KNaH2Te2 (Pm) was studied in GLLB-SC, where its theoretical band gap equals 4.50 eV.
GeIn2S2Te2 (I-4m2) (on the lattice of GeSc2S2Te2) was studied in DFT (PBE), where its theoretical band gap equals 0.00 eV.
Within DFT (PBE), CsCu4Se3 (P4/mmm) is found to have a theoretical band gap of 0.00 eV.
Within revPBE, tetragonal CsO2 (at 2 GPa) is found to have a theoretical band gap of 0.00 eV.
TlO4Cl (F-43m) (+2.25% biaxial strain in the (110) plane, other dimensions held) was studied in HSE06@PBE, where its theoretical band gap equals 6.12 eV.
Ti2NbTa2C5 (R3m) (-3% uniaxial strain along [1-100]) was studied in DFT (PBEsol), where its theoretical band gap equals 0.00 eV.
Within DFT (PBEsol), ordered W0.75Mo0.25Si2 (Cmmm) (+1% biaxial strain in the (100) plane) is found to have a theoretical band gap of 0.00 eV.
MgSnN2 (P3m1) (at 4 GPa) was studied in HSE06 hybrid DFT, where its theoretical band gap equals 0.86 eV. Experimentally, MgSnN2 (alloy, Fm-3m) at ambient pressure has a band gap of 2.3 eV.
Within GW (G0W0 from PBE), SiC3 (P-4m2) is found to have a theoretical band gap of 2.22 eV.
Within MS2, CdI2-type PtSe2 (-3% biaxial strain in the (0001) plane, other dimensions held) is found to have a theoretical band gap of 0.00 eV. Experiment gives PtSe2 (1T, P-3m1) a band gap of 0.62 eV (film, bilayer, scanning tunneling spectroscopy).
Within DFT (PBEsol), ScAl3C3 (P63/mmc) (+1% uniaxial strain along [0001], other dimensions held) is found to have a theoretical band gap of 0.00 eV.
HfSnTe4 (P-3m1) was studied in rev-vdW-DF2, where its theoretical band gap equals 0.00 eV.
LaNdCuO4 (I4mm) (-2.4% uniaxial strain along [110], other dimensions held) was studied in DFT (PBE), where its theoretical band gap equals 0.00 eV.
Mo3SnS5Se3 (P3m1) (-1% uniaxial strain along [11-20]) was studied in GFN1-xTB (tight binding) (remark: doubtful: it relaxed to a cell whose proportions differ from the given one's by over 8%), where its theoretical band gap equals 0.32 eV.
YSc2InN4 (I-4m2) (-3% uniaxial strain along [110]) was studied in PBE0, where its theoretical band gap equals 2.34 eV.
Within BLYP, YGaN2 (I41/amd) (on the lattice of YInN2) is found to have a theoretical band gap of 0.76 eV.
Within rev-vdW-DF2, ZrSi3C4 (Pm) (at 3 GPa) is found to have a theoretical band gap of 0.00 eV.
Within DFT-LDA, tetragonal SrTiO3 (I4/mcm) (+2% uniaxial strain along [001]) is found to have a theoretical band gap of 1.95 eV. In experiments on unstrained SrTiO3 (perovskite, I4/mcm), the band gap is 3.26 eV (single crystal, 3 K, optical absorption).
Within DFT (PBE), TlIn2P3 (P3m1) (+4.5% uniaxial strain along [1-100]) is found to have a theoretical band gap of 0.00 eV.
Within DFT (PBE), zircon-type ScPO4 (-1.5% uniaxial strain along [110]) is found to have a theoretical band gap of 4.69 eV. Measurements on unstrained ScPO4 (I41/amd) find an optical gap of 7.5 eV (powder, exciton peak in VUV luminescence excitation spectrum).
luzonite Ga0.75Al0.25As (P-43m) (at 6 GPa) was studied in HSE06 hybrid DFT, where its theoretical band gap equals 1.95 eV. When Ga0.75Al0.25As (alloy, F-43m) is measured, the band gap is 1.81 eV (film, 300 K, direct, reflectivity).
Ga5AlP5As (Cm) (+0.5% biaxial strain in the (001) plane) was studied in DFT-LDA, where its theoretical band gap equals 0.49 eV.
Within DFT (PBE), hcp Cu (P63/mmc) (+1.6% biaxial strain in the (0001) plane, other dimensions held) is found to have a theoretical band gap of 0.00 eV. Measurements on unstrained Cu (phase not stated) find a band gap of 0 eV (a metal, no gap).
Within HSE06@PBE, B2TaNbO8 (I-4m2) is found to have a theoretical band gap of 5.21 eV.